Calculated properties

AuCuO₂ (R3̄m), on the lattice of CuScO2; GGA-PBE; density of states N(E) averaged over approximately EF ± 0.2 eV: 0.759 states/eV per atom; ⟨vF⟩: 2.296 10⁵ m/s
cobalt pentlandite (Co₉S₈), -2% uniaxial strain along [001]; LDA; calculated energy gap: 0.00 eV [experiment: unstrained Co9S8 (Fm-3m): band gap = 0 eV (metallic, no gap)]
FeGaO₃ (gallium iron oxide) (R32), at 4 GPa; CHGNet 0.3.0 (machine-learned potential); cell volume per atom: 10.0 Å³/atom
CrKRbF₅ (C2/m); PBE+U; ΔEf: -3.12 eV per atom
Ga₂Zr₃ (P4/mbm), +1.5% shear strain between [100] and [001]; r²SCAN; average nearest-neighbor distance ⟨dNN⟩: 2.708 Å; distance from zirconium to the closest atom in its first coordination shell: 2.771 Å; longest Zr bond length in the first coordination shell: 3.706 Å
GaBN₂ (P3m1); r²SCAN; average electron effective mass: 0.36 m_e
NiPtCoFe (Pmmm), +1.6% uniaxial strain along [001]; GGA-PBEsol; lattice parameter a: 3.571 Å; lattice constant b: 3.584 Å; unit-cell edge length c: 3.741 Å; volumetric mass density: 12.78 g/cm³; average nearest-neighbor distance ⟨dNN⟩: 2.530 Å; distance from cobalt to the closest atom in its first coordination shell: 2.530 Å
smithsonite (zinc(II) carbonate) (R3̄c); GW (G₀W₀@PBE); calculated energy gap: 5.96 eV
Be3MnAu3Hg (R3), +1.5% biaxial strain in the (0001) plane; PET-OMat-S (machine-learned potential); E(ε) − E(0): 3.297 meV/atom; ⟨σ∥⟩ (tension positive): 2.340 GPa
WNbTe₄ (P6̄m2); GGA-PBE; density of states N(E) averaged over approximately EF ± 0.2 eV: 0.563 states/eV per atom
Sn₄Ge₂Se₃Te₃ (P2/m), at 2 GPa; PET-MAD-S 1.6 (machine-learned potential); cell volume per atom: 27.1 Å³/atom
Ge6SSe3Te2 (Pm); HSE06@PBE; calculated lowest direct band-gap energy E_dir: 0.500 eV
TiHgN₂ (P6₃/mmc); GGA-PBEsol; cell volume per atom: 16.2 Å³/atom
Cd₃CTe (Pmmm); GGA-PBE; density of states N(E) averaged over approximately EF ± 0.2 eV: 0.249 states/eV per atom
Ni₂PtPdCo₂ (P3m1), -1.6% uniaxial strain along [0001]; GGA-PBEsol; cell volume per atom: 12.1 Å³/atom
BiBaO₂Cl (Cmcm), +1% biaxial strain in the (001) plane; PET-OMat-S (machine-learned potential); E(ε) − E(0): 1.060 meV/atom; ⟨σ∥⟩ (tension positive): 0.707 GPa
NaV4BiO8 (R3m); SevenNet-0 (machine-learned potential) (remark: doubtful: it relaxed to a cell whose proportions differ from the given one's by over 8%); elastic stiffness c44: 13.18 GPa; ν_VRH: 0.427; longitudinal sound speed in the polycrystalline material: 5.442 km s⁻¹; polycrystalline shear wave velocity: 1.938 km s⁻¹; elastic Debye temperature θD: 282.0 K
In (indium metal) (C2/m); GGA-PBEsol; cell volume per atom: 25.9 Å³/atom [experiment: In (I4/mmm): volume = 26.14 Å³/atom (diffraction)]
Ga₇P₄Sb₃ (Cm); LDA; calculated energy gap: 0.00 eV
AlW (P6̄m2), on the lattice of TiAl; PET-OMat-S (machine-learned potential) (remark: without LO-TO splitting); maximum zone-center phonon frequency (no LO-TO splitting): 330 cm⁻¹
HfSSe (P3m1), P3m1 order with 25% unlike pairs; LDA (remark: doubtful: it includes the strain energy of another functional's geometry); ΔEf: -1.51 eV per atom
Ge₆SSe₂Te₃ (C2); MACE-MPA-0 (machine-learned potential); ΔEf: -0.15 eV per atom
VP₂O₇ (P2₁/c); GGA-PBEsol (remark: doubtful); density of states N(E) averaged over approximately EF ± 0.4 eV: 0.301 states/eV per atom; spin polarization near the Fermi level: 99.58 %
NbTaAl₂O₈ (I4̄m2); MACE-MPA-0 (machine-learned potential); minimum optical phonon frequency ω_min at the Γ point (imaginary modes negative): 124.6 cm⁻¹